DFT results

inverse perovskite GeOSr₃ (Pnma, #62) by DD-r²SCANH with spin-orbit coupling → theoretical band gap 0.89 eV
Ba3Zr2O7 (I4/mmm) by evGW0 → theoretical band gap 5.44 eV
Hf₄N₃ (R3m, #160) by r²SCAN → theoretical band gap 0.00 eV
CsF₇Y₂ (Cmmm, #65) by evGW0 → theoretical band gap 11.42 eV
Hf₂NZn (P6₃/mmc, #194) by r²SCAN → theoretical band gap 0.00 eV
O₇TaY₃ (C222₁, #20) by HSE → theoretical band gap 5.18 eV
CdZn3Se4 (P-43m) by HSE → theoretical band gap 2.10 eV [measured: CdZn3Se4 (alloy, F-43m): band gap = 2.46 eV (film, 15 K, photoluminescence)]
CdGeN₂ (Pna2₁, #33) by HSE → theoretical band gap 2.27 eV
C₂Hf₃Rh (P6₃/mmc, #194) by r²SCAN → theoretical band gap 0.00 eV
GaIn₂Se₄Tl (I222, #23) by HSE → theoretical band gap 0.71 eV
AlCdF₆Na (Pnma, #62) by DD-r²SCANH with spin-orbit coupling → theoretical band gap 10.98 eV
LaO₃Y (Ibca, #73) by HSE → theoretical band gap 5.23 eV